crystal; symmetry; system; functional; remark; result; measured
SiO2; P41212; at 5 GPa; rev-vdW-DF2; doubtful: it includes the strain energy of another functional's geometry; enthalpy difference with respect to the P6222 structure -38.36 meV per atom; -
CaPb₃; Pm3̄m; in the LaPb₃ lattice; LDA; -; "longitudinal sound velocity v_l (polycrystalline) 2.599 km/s; isotropic aggregate V_S 1.370 km/s; Debye temperature Θ_D from the average sound velocity 150.0 K"; -
HfZr2TiS8; I-42m; -; MACE-MPA-0 (machine-learned potential); -; formation energy from the elements -1.23 eV atom⁻¹; -
MgGa₂S₂Se₂; C2; (001)-plane biaxial strain: +0.75%; GGA-PBEsol; -; "directionally averaged hole effective mass (harmonic mean) 0.546 m_0; strain energy 0.539 meV per atom; mean biaxial stress (tension positive) 0.585 GPa"; -
WTeMo₂O₁₂; Cm; (001)-plane biaxial strain: -0.5%; HSE06@PBE; -; computed lowest direct bandgap 2.469 eV; -
CoCuAl2; Cmme; -; GGA-PBEsol; -; DOS near E_F (about ±0.2 eV) 0.113 states/eV per atom; -
Ga2AlBN4; Cm; -; GGA-PBE; -; electron effective mass m* 0.31 m_0; -
Sc2O3; R-3c; -3% uniaxial strain along [1-100]; rigid-ion Morse (force field); -; volume 11.6 Å^3/atom; unstrained Sc2O3 (Ia-3): volume 11.92 Å³/atom (diffraction)
TaVCSi; R3m; 5 GPa; SCAN; -; "DOS near E_F (about ±0.2 eV) 0.878 states/eV per atom; Fermi velocity averaged over the Fermi surface 3.531 10⁵ m/s"; -
SnZnO₂; P4mm; -; LDA; -; volume 16.1 Å^3/atom; -
RhCo; R3̄m; -; GGA-PBEsol; -; volume 12.1 Å^3/atom; -
chalcopyrite MgSnP₂; -; -; GGA-PBEsol; -; volume 24.8 Å^3/atom; -
PbHfS₃; Pnma; under uniaxial strain of -1.5% in the [010] direction, other dimensions fixed; GGA-PBE; -; "average nearest-neighbour interatomic distance 2.579 Å; distance from sulfur to the closest atom in its first coordination shell 2.515 Å; largest S–ligand distance in the first coordination shell 2.726 Å"; -
AlBAs₂; R3m; -; r²SCAN+D3(BJ); -; "C33 244.7 GPa; C44 57.71 GPa; ν_H 0.216; Vickers hardness (empirical model) 9.925 GPa; longitudinal sound velocity v_l (polycrystalline) 6.492 km/s; isotropic aggregate V_S 3.907 km/s"; -
W2RhCo5; Amm2; +2% biaxial strain in the (100) plane; GGA-PBEsol; -; computed VBM–CBM gap 0.00 eV; -
SiC3; P-4m2; -; HSE06@PBE; -; computed VBM–CBM gap 2.31 eV; -